HSE06 + SOC gives In4GeS3 (I4/mmm, tetragonal) a σ_aa/τ at zero doping and T = 300 K of 630 ×10¹⁸ per Ω m s, a σ_aa/τ at zero doping and T = 600 K of 630 ×10¹⁸ per Ω m s, a σ_aa/τ at zero doping and T = 900 K of 620 ×10¹⁸ per Ω m s, an undoped electrical conductivity over relaxation time along the c axis at room temperature of 370 ×10¹⁸ per Ω m s, an undoped electrical conductivity over relaxation time along the c axis at 600 K of 370 ×10¹⁸ per Ω m s and an undoped electrical conductivity over relaxation time along the c axis at 900 K of 370 ×10¹⁸ per Ω m s.
r2SCAN gives ilmenite NaBiO3 (R-3) (at 300 K) a frequency at 50% cumulative lattice thermal conductivity for 100 nm grains of 61 1/cm and a frequency at 90% cumulative lattice thermal conductivity for 100 nm grains of 180 1/cm.
r2SCAN+rVV10 predicts that orthorhombic OsF6 has an Os root mean square displacement (1D RMSD) at 298 K of 0.148 Å and a F root mean square displacement (1D RMSD) at 298 K of 0.186 Å.
HSE06 + SOC gives electrons in SrMg2N2 (P-3m1) a maximum power factor per unit relaxation time (PF/τ) at room temperature of 11 ×10¹⁰ W/(m K² s), a maximum power factor per unit relaxation time (PF/τ) at 600 K of 36 ×10¹⁰ W/(m K² s) and a maximum power factor per unit relaxation time (PF/τ) at 900 K of 66 ×10¹⁰ W/(m K² s).
r2SCAN + SOC predicts that electrons in AgPtAsS2 (Cmc21) (remark: The undoped crystal's own electrons and holes change the coefficient by 10 μV/K or more up to 10¹⁸ per cm³ at 300 K, up to 10¹⁹ at 600 K and up to 10²⁰ at 900 K, and the second set's often at heavier doping and lower temperature too. Those values hang on the gap, and on giving electrons and holes the same relaxation time. r2SCAN usually makes a gap too narrow. HSE06 gives these bands a gap of 0.69 eV) has a maximum power factor per unit relaxation time (PF/τ) at room temperature of 13 ×10¹⁰ W/(m K² s), a maximum power factor per unit relaxation time (PF/τ) at 600 K of 38 ×10¹⁰ W/(m K² s) and a maximum power factor per unit relaxation time (PF/τ) at 900 K of 61 ×10¹⁰ W/(m K² s).
r2SCAN predicts that calcite CaCO3 (R-3c) has an electronic dielectric constant of 2.63, an ionic permittivity of 5.82, a n of 1.62, a double refraction of 0.171, a sub-bandgap reflectance of 0.056 and an α_e of 5.14 Å³ per formula unit. In the lab, it shows an electronic permittivity of 2.17 (along c, infrared reflectance), a refractive index of 1.59 (293 K) and a size of the birefringence of 0.172 (calcite, at 589 nm).
r2SCAN and r2SCAN+rVV10 predicts that BiGaTe (Pm) has a low-frequency dielectric constant of 11.8.
r2SCAN+U predicts that CrCoO4 (Cmcm, orthorhombic) has a magnetic moment per atom of 0.00 μ_B/atom.